Calculated properties

* trigonal Be₃HgS₃Se (P3m1): PBEsol computed band gap 1.15 eV
* Fe6AlGe (P4/mmm): MACE-MPA-0 (machine-learned potential) shear modulus (Hill average) 56.56 GPa, Young's modulus (Hill average) 152.4 GPa, elastic constant C11 190.8 GPa, elastic constant C12 151.3 GPa, elastic constant C13 156.5 GPa, elastic constant C33 190.6 GPa
* monoclinic Nb₁₀CoRh (C2/m), (100) biaxial strain, ε = -3%: PBEsol (remark: without LO-TO splitting) highest zone-center phonon frequency 262 cm⁻¹
* tetragonal Ir₄NiPd₃Si₄ (I4̄2m): PET-OMat-S (machine-learned potential) lowest optical phonon at the zone centre (negative if imaginary) -57.39 cm⁻¹
* Nb4CN3 (P2/m): HSE12 volume 10.5 Å³ per atom
* CsBeP (P4/nmm): PBEsol formation energy -0.38 eV per atom
* GaAl3P2Sb2 (R3m): r2SCAN+rVV10 (remark: doubtful: it includes the strain energy of another functional's geometry) formation energy -0.34 eV per atom
* rhombohedral Ca₂Pd₃Si (R3̄m): HSE06 elastic constant C33 190.3 GPa, elastic constant C44 22.77 GPa, Poisson's ratio (Hill average) 0.327, longitudinal speed of sound in a polycrystal 4.796 km/s, transverse speed of sound in a polycrystal 2.430 km/s, elastic Debye temperature 307.4 K
* tetragonal ScNb₂Zn (P4/mmm): HISS volume 18.1 Å³ per atom
* tetragonal Lu₂TaNbO₈ (I4̄): LDA hole mass (harmonic mean over directions) 1.942 m_e
* B3N2As (P3m1), on the lattice of B3N2P: r2SCAN (remark: without LO-TO splitting) highest zone-center phonon frequency 1133 cm⁻¹
* orthorhombic LaYCo₂ (Amm2): r2SCAN density of states within about 0.4 eV of the Fermi level 0.580 states/eV per atom, spin polarisation near the Fermi level 6.82 %, highest zone-centre vibration of the computed cell 318.3 cm⁻¹, largest spin moment on one atom 1.260 μB, energy of mixing from LaCo and YCo in the P63/mmc structure 23.29 meV/atom
* TlAuI2 (C2/m): r2SCAN lattice constant a 9.425 Å, lattice constant b 6.190 Å, lattice constant c 6.379 Å, density 6.443 g/cm³, mean distance to the nearest neighbour 2.730 Å, β of the conventional cell 114.9 °
* cubic TaPtTl (F4̄3m): HSE06 computed smallest direct gap 1.428 eV
* orthorhombic TiCr₃ (Immm): SevenNet-0 (machine-learned potential) (remark: doubtful: it relaxed to a cell whose proportions differ from the given one's by over 8%) lowest optical phonon at the zone centre (negative if imaginary) 146.3 cm⁻¹
* tetragonal silicon disulfide (I4̄2d): PBEsol volume 21.7 Å³ per atom [experiment: volume = 21.34 Å³/atom (diffraction)]